NaInGe2O6 (C2/c): theory against experiment

### Volume
| source | value | notes |
|---|---|---|
| lab | 12.54 Å³/atom | 293 K, diffraction |
| r2SCAN+rVV10 | 12.37 Å³/atom | calculated |
| r²SCAN | 12.57 Å³/atom | calculated |
| HSE | 12.72 Å³/atom | calculated |